Q: What does rVV10 give for fcc Ga?
A: The calculated Eg is 0.00 eV.
Measurements on Ga (Cmce) find a band gap of 0 eV (a metal, no gap).

Task: estimate the HSE result for Si4SSe7 (No. 5).
Answer: calculated Eg 3.44 eV

Task: estimate the HSE result for a (100)-oriented film of Cu3Sb (about 9 Å thick, with Ag for the outermost Cu).
Answer: calculated Eg 0.00 eV

Task: estimate the PBE+D3(BJ) result for a sheet of In8Se5S3 (Cm) (2 layers).
Answer: calculated Eg 1.19 eV

Q: What does HSE06@PBE give for the (10-10) surface of CsICl2 (R-3m) (5.4 Å film)?
A: The calculated Eg is 3.20 eV.

Q: What does HSE06@PBE give for PbFCl-type BiOBr?
A: The calculated Eg is 3.04 eV.
Measurements on BiOBr (P4/nmm) find a band gap of 2.7 eV.

Task: estimate the HSE06@PBE result for Cd6Se3TeS2 (Cm).
Answer: calculated Eg 1.46 eV

Q: What does PBEsol+D3(BJ) give for sphalerite-type CdTe?
A: The calculated Eg is 0.84 eV.
In the lab, CdTe (F-43m) shows a band gap of 1.5 eV (zinc blende).

Q: What does GGA-PBEsol give for Pb4TeS2Se (Pmmm)?
A: The calculated Eg is 0.00 eV.

Task: estimate the GGA-PBEsol result for B3Sb2As (100) (No. 44) (3.6 Å film).
Answer: calculated Eg 0.83 eV

Q: What does rev-vdW-DF2 give for rucklidgeite (PbBi2Te4)?
A: The calculated Eg is 0.45 eV.
Experiment gives it a band gap of 0.23 eV (an indirect gap, at 17 K, by angle-resolved photoemission, on a single crystal).

Task: estimate the rev-vdW-DF2 result for PbSnO2 (P4/nmm).
Answer: calculated Eg 0.68 eV